DFT results

At the r2SCAN level, tetragonal Cs<sub>2</sub>TiBr<sub>5</sub>I [I4mm] (remark: without LO-TO splitting) shows a highest Γ-point phonon frequency of 252 cm⁻¹.
According to HSE06, Si3Ge5 [R3m] has a computed direct gap E<sub>g</sub>,dir of 1.185 eV.
At the r2SCAN level, tetragonal BeCd<sub>3</sub>Te<sub>4</sub> [I-42m] shows a formation enthalpy of -0.5 eV atom⁻¹.
According to optB86b-vdW, rhombohedral ordered GaP<sub>0.4</sub>As<sub>0.2</sub>Sb<sub>0.4</sub> [R3m] (remark: doubtful: it includes the strain energy of another functional's geometry) has a formation enthalpy of -0.2 eV atom⁻¹.
At the r2SCAN level, cubic AuPbBi [F-43m] (constrained to the AuSnBi lattice) shows an average nearest-neighbor distance of 2.980 Å and a mean Pb-site bond distance (CN = 4) of 2.980 Å.
At the HSE06 level, Cs2ZrBr5Cl [Cm] (remark: doubtful: it includes the strain energy of another functional's geometry) shows a ΔE<sub>mix</sub> vs. P-3m1 Cs<sub>2</sub>ZrCl<sub>6</sub> and P-3m1 Cs<sub>2</sub>ZrBr<sub>6</sub> of 1.318 meV atom⁻¹.
According to rVV10, trigonal Zr<sub>2</sub>SnPtSe<sub>8</sub> [P3m1] has a formation enthalpy of -0.8 eV atom⁻¹.
According to r2SCAN+D4, ZnCdGa4O8 [C2/m] has a formation enthalpy of -1.9 eV atom⁻¹.
At the HSE06 level, Hf2GeN [P63/mmc] (on the lattice of Ti2GeN) shows an electronic density of states near the Fermi level (within about 0.2 eV) of 0.237 states/eV per atom.
According to PET-OMAD-S (machine-learned potential), orthorhombic Zr<sub>2</sub>Si<sub>3</sub> [Fdd2] has a formation enthalpy of -0.7 eV atom⁻¹.
At the DD-r2SCANH level, monoclinic Sn<sub>2</sub>PbSiO<sub>8</sub> [C2/m] (constrained to the Sn<sub>2</sub>GeSiO<sub>8</sub> lattice) shows a computed bandgap energy of 4.3 eV.
According to PBEsol, cinnabar CdTe [P3121] has a mean atomic volume of 30 Å^3/atom. Experiment gives CdTe (F-43m) a volume of 34.01 Å³/atom (diffraction).